| compound | symmetry | case | experimental value | method | remark | cell volume per atom [Å³ per atom] |
|---|---|---|---|---|---|---|
| Ti3Mo2Al | P4/mmm | - | - | EAM (force field) | doubtful: it relaxed to a cell whose proportions differ from the given one's by over 8% | 16.9 |
| K2VCl3F | Immm | ferromagnetic | - | r²SCAN | - | 23.4 |
| Co3Cu2 | R-3m | - | - | r²SCAN | - | 11.0 |
| C20H20F6O4PS12 | P-1 | at 6 GPa | C20H20F6O4PS12 (P-1) at ambient pressure: volume 12.20 Å³/atom (293 K, diffraction) | BEEF-vdW | - | 10.0 |